Simulation summary

## AgScBa₂O₄ (space group P4/mmm)
DFT-HSE06 results
formation enthalpy: -2.60 eV/atom

## V₂Ta₂C₃ (space group R3m)
r2SCAN+rVV10 results
formation enthalpy: -0.59 eV/atom

## Bi₅Y₃O₄ (space group C2)
optB86b-vdW results
remark: doubtful: it includes the strain energy of another functional's geometry
formation enthalpy: -1.62 eV/atom

## SrAl5 (space group F-43m)
DFT-HSE06 results
remark: doubtful: it includes the strain energy of another functional's geometry
formation enthalpy: 0.04 eV/atom

## SrZn2PbTeSe3 (space group Pm)
PET-OMAD-S (machine-learned potential) results
formation enthalpy: -0.81 eV/atom

## sodium diselenide (space group P6₃/mmc)
DFT-r2SCAN results
formation enthalpy: -1.00 eV/atom
experiment: formation enthalpy -193.9 kJ/mol, or -1.005 eV/atom (reaction calorimetry in liquid ammonia)

## Ru₂WTi (space group Cmcm)
DFT-PBEsol results
formation enthalpy: -0.28 eV/atom

## Pt₂KAs₂ (space group I4/mmm)
DFT-HSE06 results
formation enthalpy: -0.50 eV/atom